First-principles data

InN [P-6m2] (started as P-6m2) was studied in PBEsol (remark: doubtful: it includes the strain energy of another functional's geometry), where its total energy per atom referenced to the wurtzite (B4) structure equals 359.1 meV per atom.

ordered Ta0.5Nb0.5S4 [No. 89] was studied in HSE06, where its calculated electronic band gap equals 0.00 eV.

ordered Sc0.5In0.5N [No. 123] (uniaxial ε_[001] = +3%, ε⊥ = 0) was studied in PBE, where its lowest zone-centre optic mode frequency (negative when imaginary) equals 59.56 1/cm.

Within PBEsol, A-type La2O3 (+1.5% isotropic strain within the (0001) plane) is found to have a strain energy per atom of 4.872 meV per atom and an average of the two in-plane principal stresses (tension taken as positive) of 3.303 GPa.

An ultrathin sheet of Bi2Sb2SeTe5 was studied in PBE+D3(BJ), where its valence band maximum below the vacuum level equals 5.13 eV.

Within PBE, AgPtRh3 [No. 160] is found to have a volumetric mass density of 13.49 g/cm³, a mean NN distance of 2.712 Å, a unit-cell parameter a of 2.764 Å, a unit cell dimension c of 34.14 Å and a mean distance d_avg of the 12 nearest atoms from the Rh site of 2.762 Å.

rocksalt TeZn [No. 225] was studied in PBE, where its incompressibility equals 54 GPa. In the lab, TeZn (F-43m) shows a bulk modulus of 50.9 GPa.

Within r2SCAN, Al3Au2Co2In3 [No. 6] (+1.2% isotropic strain within the (001) plane) is found to have a calculated electronic band gap of 0.00 eV.

Ru3Si2Th [No. 191] was studied in r2SCAN, where its unit-cell parameter a equals 5.643 Å, its unit cell dimension c equals 3.560 Å, its volumetric mass density equals 10.00 g/cm³, its mean NN distance equals 2.554 Å, its shortest Th–X distance (X in the first shell) equals 3.258 Å and its distance from thorium to the furthest atom in its first coordination sphere equals 3.560 Å.

Within MS2, MnMoN2 [No. 187] (using the WMoN2 cell parameters) is found to have a near-Fermi-level density of states (DOS, window half-width ≈ 0.2 eV) of 0.401 states/eV per atom, a mean Fermi speed of 1.640 10⁵ m/s, a DOS spin polarization near EF of 9.99 % and a highest spin moment of any atom of 4.249 Bohr magnetons.

Cd2B2O5 [P-1] was studied in PBE, where its unit-cell parameter a equals 3.525 Å, its b lattice parameter equals 6.467 Å, its unit cell dimension c equals 10.07 Å, its volumetric mass density equals 4.915 g/cm³ and its mean NN distance equals 1.567 Å. In experiments on it, a = 3.449, b = 6.36, c = 9.95 Å (X-ray structure determination, on the paper's own axes).

Within LDA, HLi [No. 225] (uniaxial [110] strain of +3%) is found to have an average volume per atom of 7.9 Å3/atom. Measurements on unstrained HLi (Fm-3m) find a volume of 8.16 Å³/atom (diffraction).

Within PBEsol, BaSrTi2O6 [P4/mmm] (+2.4% biaxial strain in the (100) plane) (remark: without LO-TO splitting) is found to have a highest optical phonon frequency at Γ of 646 1/cm.

Within r2SCAN, BaO6PbSrZr [No. 47] is found to have a conduction-band effective mass of 0.31 mₑ.

Within LAK, In5PAs4 [Cm] (-1.5% biaxial strain in the (001) plane) is found to have a calculated electronic band gap of 0.76 eV.

ordered Hg0.5Zn0.5Te [No. 156] was studied in r2SCAN, where its calculated smallest direct gap equals 0.215 eV.

Within PBE, CdS [No. 186] ((10-10)-plane biaxial strain: +1%, cell clamped out of plane) is found to have a mean NN distance of 2.583 Å, a shortest Cd–X distance (X in the first shell) of 2.582 Å and a distance from cadmium to the furthest atom in its first coordination sphere of 2.590 Å.

domeykite (AsCu3) (uniaxial [001] strain of -0.75%) was studied in PET-OMAD-S (machine-learned potential), where its average volume per atom equals 13.4 Å3/atom. Experiment gives unstrained AsCu3 (I-43d) a volume of 13.91 Å³/atom (diffraction).

Within PBEsol, MnCoPt3Ni3 [P-4m2] (-0.75% biaxial strain in the (001) plane) is found to have a near-Fermi-level density of states (DOS, window half-width ≈ 0.2 eV) of 1.325 states/eV per atom, a DOS spin polarization near EF of -47.73 % and a highest spin moment of any atom of 3.033 Bohr magnetons.

Within PBE+D3(BJ), 1T-TaSe2 [P-3m1] is found to have a near-Fermi-level density of states (DOS, window half-width ≈ 0.2 eV) of 0.483 states/eV per atom and a mean Fermi speed of 5.702 10⁵ m/s.

GaInLu2Se6 [No. 187] (using the Sc2InGaSe6 cell parameters) was studied in HSE06, where its calculated electronic band gap equals 0.30 eV.

CdPSe3 [No. 148] (-2% isotropic strain within the (0001) plane) was studied in PET-OMAD-S+D3(BJ) (machine-learned potential), where its average volume per atom equals 22.0 Å3/atom.

Hf3La4O12 [No. 148] was studied in PBE, where its formation energy equals -3.54 eV/atom.

HT-clinoenstatite MgO3Si (uniaxial [100] strain of +1%) was studied in HSE06@PBE, where its calculated smallest direct gap equals 6.514 eV. As measured, unstrained MgO3Si (enstatite, Pbca) has a band gap of 8.8 eV (300 K, normal-incidence specular reflectance).